Calculated properties

We ran PBEsol on Cu2InAlTeSe3 (space group P1) and found that its bulk modulus B is 64 GPa.

When intermetallic VZn3 (space group Fm-3m) is calculated with r2SCAN (remark: doubtful: differences from other cells or methods may come from unequal k-meshes, smearings or other settings), the highest spin magnetic moment among all atomic sites is 2.299 Bohr magnetons.

When ordered SrSe0.8Te0.2 (space group Immm) (+3.6% [001] uniaxial strain) is calculated with r2SCAN, the cell volume per atom is 32.8 Å3/atom.

We ran HSE06 on Ga5NAs4 (space group I-4) and found that its crystallographic density Dx is 5.508 g/cm³, its mean nearest-neighbour (NN) spacing is 2.215 angstrom, its lattice constant a is 8.570 angstrom, its c is 5.438 angstrom and its mean distance d_avg of the 4 nearest atoms from the N site is 2.002 angstrom.

We ran PBEsol on intermetallic In4Pb (space group C2/m) and found that its cell volume per atom is 26.6 Å3/atom.

When BaAg2As2 (I4/mmm) is measured, the volume is 23.02 Å³/atom (295 K, diffraction). When the barium silver arsenide BaAg2As2 (space group P4/mmm) is calculated with r2SCAN, the cell volume per atom is 23.9 Å3/atom.

When intermetallic Mg4RhAg (space group P4/mmm) is calculated with PET-OMAD-S (machine-learned potential), the polycrystalline shear modulus in the Voigt-Reuss-Hill approximation is 34.36 GPa, the VRH Young's modulus is 87.00 GPa, the C11 is 103.2 GPa, the C12 is 57.83 GPa, the C13 is 51.03 GPa and the C33 is 61.38 GPa.

We ran PBEsol on InAl5N4P2 (space group R3) and found that its bulk modulus B is 112 GPa.

When HgZnSeTe (space group Cc) is calculated with HSE06, the ΔHf is -0.51 eV atom⁻¹.

When the barium thallium oxide Ba2Tl2O5 (space group Ima2) (under biaxial strain of +2.4% in the (001) plane, other dimensions fixed) is calculated with r2SCAN, the mean nearest-neighbour (NN) spacing is 2.302 angstrom, the shortest Ba nearest-neighbour distance is 2.707 angstrom and the distance from barium to the furthest atom in its first coordination sphere is 2.996 angstrom.

We ran SevenNet-0 (machine-learned potential) on the strontium cadmium oxide SrCd2O3 (space group Immm) (remark: without LO-TO splitting) and found that its highest phonon wavenumber at q = 0 (without LO–TO splitting) is 502 cm⁻¹.

When InAl4As3Sb2 (space group Imm2) is calculated with TASK, the calculated minimum vertical band gap is 1.908 eV.

When Ag2SbAlSe4 (space group I-4) is calculated with LDA, the harmonic mean of the directional hole effective masses is 0.511 m0.

In the lab, YNaS2 (R-3m) shows an optical gap of 4.01 eV (at room temperature, from photoluminescence excitation spectra, on an Eu-doped single crystal). When YNaS2 (space group P2/m) is calculated with LDA, the calculated electronic band gap is 2.07 eV.

When the strontium copper phosphide SrCuP (space group P63/mmc) is calculated with PBEsol+D3(BJ), the cell volume per atom is 19.3 Å3/atom.

When ZrAgSn (space group I4mm) is calculated with r2SCAN+D3(BJ)-ATM, the DOS near EF (about ±0.2 eV) is 0.578 states/eV per atom, the average Fermi velocity is 4.855 10⁵ m/s, the directionally averaged bare plasma frequency is 4.673 eV, the ωp (basal plane) is 5.160 eV, the Drude plasma energy ħω_p along the c axis is 3.503 eV and the orientation-averaged ρλ product is 12.89 10⁻¹⁶ Ω m².

We ran PBEsol on Ag2CS3 (space group P21/m) and found that its Debye characteristic temperature from elastic data is 193.4 K.

When intermetallic MgSn8 (space group I4/mmm) is calculated with HSE06, the cell volume per atom is 26.4 Å3/atom.

We ran PBEsol on the calcium magnesium platinum oxide CaMgPt2O6 (space group R3) and found that its Debye characteristic temperature from elastic data is 431.6 K.

We ran SG4 on Sr6SnSiNF (space group F-43m) and found that its bulk modulus B is 42 GPa.

We ran HSE06 on fluorite-type PtAl2 (space group Fm-3m) (remark: without LO-TO splitting) and found that its highest phonon wavenumber at q = 0 (without LO–TO splitting) is 296 cm⁻¹.

When intermetallic TiRhCuGa (space group F-43m) is calculated with BEEF-vdW, the lowest zone-center optical phonon frequency (negative if imaginary) is 113.2 cm⁻¹.

When the barium palladium platinum hydride Ba2PdPtH8 (space group C2/m) is calculated with PBEsol, the conduction-band effective mass is 0.33 m0.

Experimentally, unstrained WS2 (R3m) has a volume of 17.74 Å³/atom (diffraction). We ran GFN1-xTB (tight binding) on 3R-WS2 (space group R3m) (+0.5% uniaxial strain along [11-20]) (remark: doubtful: it relaxed to a cell whose proportions differ from the given one's by over 8%) and found that its cell volume per atom is 17.0 Å3/atom.

When BaSr (space group Pmmn) is calculated with PBEsol, the ΔHf is 0.01 eV atom⁻¹.

When the rubidium silver rhodium fluoride RbAg2RhF6 (space group R-3) ((11-20)-plane biaxial strain: +1.6%) is calculated with SevenNet-l3i5 (machine-learned potential), the elastic strain energy is 0.941 meV/atom and the mean in-plane normal stress in the tension-positive convention is 0.537 GPa.

Experimentally, SnO2 (P42/mnm) has a band gap of 3.6 eV (n-type). When the tin oxide SnO2 (space group Ibam) is calculated with vdW-DF-cx, the calculated electronic band gap is 1.02 eV.

We ran r2SCAN on ordered Cd0.25Zn0.75Te (space group R3m) (+1.5% [11-20] uniaxial strain) (remark: without LO-TO splitting) and found that its highest phonon wavenumber at q = 0 (without LO–TO splitting) is 191 cm⁻¹.

We ran r2SCAN on Sn2Si2CGe3 (space group Amm2) (remark: doubtful: the cell and its end members may not have kept one structure) and found that its ΔH_mix relative to Si4CGe3 (Amm2) and Sn4CGe3 (Amm2) is -1.817 meV/atom.

When the calcium indium lead bromide CaIn2PbBr6 (space group R3) (uniaxial [0001] strain of +3%, laterally clamped) is calculated with HSE06, the calculated electronic band gap is 3.87 eV.

We ran HSE06 on intermetallic CaPtAl3 (space group I4mm) (remark: without LO-TO splitting) and found that its highest phonon wavenumber at q = 0 (without LO–TO splitting) is 344 cm⁻¹.

We ran PET-OMat-S (machine-learned potential) on AgZn2I5 (space group P1) (at 4.5 GPa) and found that its cell volume per atom is 30.8 Å3/atom.